Calculated properties

According to r²SCAN, Ni4Ga3Ge4 in R-3m has a V/N of 14.5 Å^3/atom.
At the r²SCAN level, Ni5Pt3O12 in R-3 shows a V/N of 10.1 Å^3/atom.
At the r²SCAN level, Lu7GeNb7WO32 in P1 shows a V/N of 12.0 Å^3/atom.
According to r²SCAN, TlIn3Ga4N8 in P-4 has a V/N of 13.5 Å^3/atom.
According to r²SCAN, HoWO4Cl in P4/nmm has a V/N of 20.2 Å^3/atom.
According to r²SCAN, CaTi6VN8 in Fm-3m has a V/N of 9.8 Å^3/atom.
According to r2SCAN+rVV10, PbTe2 in Pnnm has a V/N of 38.3 Å^3/atom.
At the r²SCAN level, ReNi23Si8 in P4/mmm shows a V/N of 10.6 Å^3/atom.
According to r²SCAN, Fe5Al6 in Immm has a V/N of 13.2 Å^3/atom.
At the r2SCAN+U level, Ni5Ta3O12 in R-3 shows a V/N of 10.7 Å^3/atom.
According to r²SCAN, La2UO6 in Immm has a V/N of 14.1 Å^3/atom.
At the r2SCAN+rVV10 level, MgSi16As20 in C2/m shows a V/N of 22.5 Å^3/atom.
At the GGA-PBEsol level, KSc21B24Sb6O2N4 in P-62m shows a V/N of 13.3 Å^3/atom.
According to r²SCAN, Sr3MoO6 in R-3 has a V/N of 15.9 Å^3/atom.
According to r²SCAN, Ni6Ge2B in P-62m has a V/N of 10.6 Å^3/atom.
At the r²SCAN level, ordered Mg0.5Hg0.5S in R-3m shows a V/N of 24.1 Å^3/atom.
According to r²SCAN, zinc-blende GeC in F-43m has a V/N of 11.9 Å^3/atom.
At the r²SCAN level, BaBe2O3 in Cmcm shows a V/N of 11.8 Å^3/atom.
According to r²SCAN, Ba2ZnTaO6 in Fm-3m has a V/N of 13.6 Å^3/atom.
At the LDA level, In2Ti4N3 in R-3m shows a V/N of 12.5 Å^3/atom.
According to r²SCAN, Ca6C9H9Br10Cl2 in P-3 has a V/N of 20.9 Å^3/atom.
At the r2SCAN+rVV10 level, Y2TeSe in R-3m shows a V/N of 26.3 Å^3/atom.
According to r²SCAN, ordered K0.75Na0.25Ir2ZnGe2 in P4mm has a V/N of 19.8 Å^3/atom.
At the LDA level, Sc5Pd4Pt5ZnSn4 in I-4 shows a V/N of 17.0 Å^3/atom.
At the r²SCAN level, L12 Mg3In in Pm-3m shows a V/N of 22.2 Å^3/atom.
According to r²SCAN, Ba2PtO2 in I4/mmm has a V/N of 20.3 Å^3/atom.
According to r²SCAN, KIrPtSi2 in I-4m2 has a V/N of 20.5 Å^3/atom.
According to r²SCAN, Li2YPt3 in P6/mmm has a V/N of 16.1 Å^3/atom.
At the r2SCANh level, Ge5Si3 in P-43m shows a V/N of 21.6 Å^3/atom.
At the r²SCAN level, Zr2PbN in P63/mmc shows a V/N of 17.9 Å^3/atom.
According to r²SCAN, Sc5O2N3 in C2/m has a V/N of 11.2 Å^3/atom.
At the r²SCAN level, Zr3Ni3Sb4 in I-43d shows a V/N of 18.8 Å^3/atom. In experiments on it, the volume is 18.60 Å³/atom (295 K, diffraction).